| compound | space group | case | method | calculated minimum vertical gap between the valence and conduction bands [eV] | experiment |
|---|---|---|---|---|---|
| weissbergite (TlSbS₂) | P1̄ | - | revPBE | 2.04 | smallest direct gap 1.69 eV (300 K, reflectivity) |
| Ni₃TeO₆ | R3 | - | vdW-DF2 | 0.36 | optical gap 2.6 eV (roughly, the onset of strong interband transitions, at 4.2 and 300 K, from optical transmittance, on a single crystal) |
| gamma-Ag₂WO₄ | Fd3̄m | based on the r2SCAN crystal structure | LC-ωPBE | 8.75 | band gap 3.21 eV (powder, diffuse reflectance) |
| tetragonal BiOBr | P4/nmm | geometry from r2SCAN plus rVV10 nonlocal correlation | HSE06 | 3.30 | smallest direct gap 3.0 eV (293 K, optical absorption) |